Computed values

r2SCAN+rVV10 gives CaMn2As2 in P-3m1, no. 164 a calculated least direct gap of 1.19 eV.

r2SCAN gives GdPd7B2 in Fm-3m, no. 225 a formation energy of -0.35 eV per atom.

r2SCAN gives ScHCl2 in P6_3/mmc, no. 194 an electronic permittivity by r2SCAN of 4.40.

HSEsol predicts that TlYS2 in R-3m, no. 166 has a volume of 25.3 Å³ per atom.

PBE predicts that Ca3CrN3 in Cmcm, no. 63 has a magnetic moment of 0.00 μB per atom.

r2SCAN gives Na6Fe4O9 in C2, no. 5 a largest atomic moment of 3.52 μB, a magnetisation of 0.00 T and a lead of parallel spins over the best other order of -305 meV per magnetic atom.

r2SCAN+rVV10 predicts that LiSrAs in Pnma, no. 62 has a volume of 22.9 Å³ per atom. When it is measured, the volume is 23.13 Å³/atom (295 K, diffraction).

r2SCAN+U fit to orders predicts that VO in P63/mmc (transition: Néel) has a Curie-Weiss temperature by the fit to orders of -2759 K.

r2SCAN predicts that RbTl3 in P6_3/mmc, no. 194 has a volume of 38.3 Å³ per atom.

r2SCAN predicts that Na3O(CN) in R3m has a density of 2.04 g/cm³, an energy above competing phases of 99 meV/atom and a cohesive energy of 3.90 eV/atom.

r2SCAN+rVV10 gives Cr2Te2Cl in Pnma a formation energy of -0.70 eV per atom.

PBE gives LiBF4 in P3121 a formation energy of -2.97 eV per atom. In the lab, it shows a formation enthalpy of -1838.4 kJ/mol (298 K).

r2SCAN+rVV10 predicts that Ba2CaI6 in Fm-3m has a density of 4.83 g/cm³, an energy above competing phases of 218 meV/atom and a cohesive energy of 3.50 eV/atom.

PBE predicts that LiLa4CoO8 in Cmmm, no. 65 has a formation energy of -2.83 eV per atom.

r2SCAN gives CsScP2O7 in P312, no. 149 a volume of 14.8 Å³ per atom.

HSE06 predicts that CoCrO4 (cobalt chromate) in I-4, no. 82 has a calculated least direct gap of 2.50 eV.

r2SCAN predicts that ScNiInAl4 in P4/mmm, no. 123 has a volume of 17.0 Å³ per atom.

PBE predicts that antiperovskite Co3InN has a magnetic moment of 0.58 μB per atom.

r2SCAN+rVV10 predicts that K2Y2GeTe5 in R3m, no. 160 has a volume of 33.4 Å³ per atom.

r2SCANh predicts that ZnSnAsP in I2_12_12_1, no. 24 has a calculated band gap of 1.27 eV.

PBE gives CdS (cadmium sulfide) in R3m, no. 160 a formation energy of -0.47 eV per atom. Experiment gives CdS (α, wurtzite, P63mc) a formation enthalpy of -34.5 kcal/mol, or -0.748 eV/atom (298 K).

r2SCANh gives double perovskite Ba2InSbO6 a volume of 14.1 Å³ per atom.

r2SCAN gives ZnPtO2 in P42/mmc a calculated band gap of 0.64 eV.

r2SCAN gives CaAuIn2 in Cmcm, no. 63 a density of 8.20 g/cm³, an energy above competing phases of -21 meV/atom, a cohesive energy of 3.21 eV/atom and a states at Fermi level of 0.27 per eV per atom.